Simulation summary

At the r2SCAN+D3(BJ)-ATM level, tetragonal TiAu3Zn2 (P4/mmm) shows a computed band gap E_g of 0.00 eV. At the PET-OMat-S (machine-learned potential) level, fluorite-type cobalt disilicide shows a v_L (polycrystal) of 7.558 km s⁻¹, a transverse sound velocity v_t of the polycrystalline aggregate of 3.999 km s⁻¹ and an elastic-constant Debye temperature T_D of 568.7 K. As measured, it has a Debye temperature of 520 K (calorimetric, low-temperature specific heat). According to r2SCAN, the point defect Te(In) in rhombohedral diindium trioxide (site fraction 1/16) has an a of 5.559 Å, a c of 14.54 Å, an avg. dopant–NN distance (6 neighbors) of 2.191 Å and a per-atom volume change ΔV/V_0 of 1.694 %. At the LDA level, the point defect Zn(Si) in HP3-silicon(IV) sulfide (site fraction 1/8) (remark: doubtful: the moment doesn't fit the electron count, so bands are partly filled on this k-mesh) shows a total spin magnetic moment of the cell of 1.802 Bohr magnetons and a maximum local spin moment of 0.169 Bohr magnetons. At the N12-SX level, orthorhombic CdNiF4 (Cmmm) shows a magnetization M of 0.33 μ_B/atom. At the PBEsol level, BaSr5O6 (C2/m) shows an elastic-constant Debye temperature T_D of 408.1 K. According to HSE06, a neutral Ga vacancy (next to 8 Ta) in Ta6Ga5 (P63/mmc) (44-atom cell, Ta-rich) (remark: doubtful: it includes the strain energy of another functional's geometry) has an E_f of 2.55 eV. At the r2SCAN+rVV10 level, the neutral point defect V(Fe) in tetragonal Ba3Fe2O5Te (P4/mmm) (33-atom cell, chemical potentials of the pure elements) (remark: not the ground state; doubtful: it includes the strain energy of another functional's geometry) shows an E_f of 2.03 eV. At the LDA level, hexagonal Na3P (P63/mmc) shows a volume per atom of 21.9 Å3/atom. In experiments on Na3P (P63/mmc), the volume is 23.32 Å³/atom (165 K, diffraction). According to r2SCAN, SnGe2SiTe2S6 (P1) has a ΔH_f of -0.38 eV per atom. At the r2SCAN level, the point defect Hf(Zr) (13-fold site) in monoclinic Zr3Ni2Si4 (C2/m) (site fraction 1/9) shows an a of 9.675 Å, a lattice constant b of 3.918 Å, a c of 7.656 Å, an avg. dopant–NN distance (13 neighbors) of 2.854 Å and a per-atom volume change ΔV/V_0 of -0.357 %. At the SevenNet-0 (machine-learned potential) level, BaFeRhAs2 (I-4m2) shows a volume per atom of 21.3 Å3/atom. According to PBEsol, cubic Ca3FeO (Pm-3m) has an elastic constant C44 of 34.19 GPa, a maximum local spin moment of 2.703 Bohr magnetons, a Voigt-Reuss-Hill Poisson ratio ν_VRH of 0.258, a v_L (polycrystal) of 5.370 km s⁻¹, a transverse sound velocity v_t of the polycrystalline aggregate of 3.065 km s⁻¹ and an elastic-constant Debye temperature T_D of 366.9 K. At the HSE06 level, tetragonal In2Ga2BAs5 (1 0 0) (I-4m2) (film thickness 5.9 Å) (remark: doubtful: it includes the strain energy of another functional's geometry) shows a surface energy of 0.61 J/m^2. According to PBEsol, monoclinic PbGe3STe3 (Cm) has an avg. distance from Te to its 6 NNs of 3.041 Å. According to LDA, the point defect Cd(Ca) in fluorite calcium difluoride (site fraction 1/16) (remark: doubtful: it includes the strain energy of another functional's geometry) has an energy of substitution of 5.66 eV. According to PBEsol, hexagonal Ru3Ni (P-6m2) has a N(E) within ~0.4 eV of E_F of 1.025 states/eV per atom. According to OFR2, the point defect Au(Ag) in orthorhombic AgC4N3 (silver(I) tricyanomethanide) (Ima2) (site fraction 1/6) (remark: doubtful: it includes the strain energy of another functional's geometry) has an energy of substitution of 0.56 eV. At the PBEsol level, the neutral point defect V(Nb) (site 1 of 3) in orthorhombic Nb5Ir7 (Pmm2) (24-atom supercell, Ir-rich conditions) shows an E_f of 1.62 eV. According to PBEsol, Al substituting for In in SrPt4In (F-43m) (1 in 4) has a N(E) within ~0.4 eV of E_F of 0.448 states/eV per atom. At the GW (G0W0 from r2SCAN) level, arsenopyrite-type iridium dinitride shows a computed width of the largest electronic gap close to E_F of 0.870 eV and a computed electronic gap between occupied and empty levels of 0.870 eV. At the PBEsol level, the point defect Ba(Cs) in monoclinic Cs2NiP2S6 (P21/c) (site fraction 1/8) shows a total spin magnetic moment of the cell of 7 Bohr magnetons and a maximum local spin moment of 1.199 Bohr magnetons. At the HSE06 level, the point defect Ca(Na) in tetragonal ordered Na0.5Li0.5BaH3 (P4/mmm) (site fraction 1/4) (remark: doubtful: it includes the strain energy of another functional's geometry) shows an energy of substitution of 0.35 eV. At the r2SCAN level, trigonal Si3CGe2 (11-20) (P3m1) (film thickness 3.6 Å) shows a computed minimum direct band gap of 0.886 eV. At the PBEsol level, hexagonal V4GaGeC2 (P-6m2) shows a lowest optical phonon frequency at Γ (imaginary shown as negative) of 105.0 1/cm. At the SOGGA level, trigonal Co2Ni3Cu (0001) (P-3m1) (film thickness 12.1 Å) shows a magnetization M of 0.86 μ_B/atom. According to MACE-MPA-0 (machine-learned potential), tetragonal ordered Hf0.2Zr0.8Zn (1 1 0) (P4/mmm) (film thickness 4.6 Å) has a surface energy of 1.52 J/m^2. At the r2SCAN+SOC level, the point defect Mo(W) (site 2 of 2) in monoclinic Ta2W3C5 (Cm) (site fraction 1/9) shows a N(E) within ~0.4 eV of E_F of 0.478 states/eV per atom. At the DD-PBE0 level, tetragonal BaSr3Sb2O (I4mm) shows a computed band gap E_g of 1.48 eV. At the r2SCAN level, monoclinic InGa2Al2B3P8 (P2) shows an average electron effective mass of 0.49 m_e. At the r2SCAN level, the point defect Hg(Ga) (site 1 of 2) in monoclinic ordered In0.375Ga0.25Al0.375P (Cm) (site fraction 1/4) shows an a of 26.32 Å, a lattice constant b of 3.995 Å, a c of 6.892 Å, an avg. dopant–NN distance (4 neighbors) of 2.529 Å and a per-atom volume change ΔV/V_0 of 1.232 %. At the r2SCAN level, cubic BeCd3Se4 (P-43m) shows an a of 5.882 Å.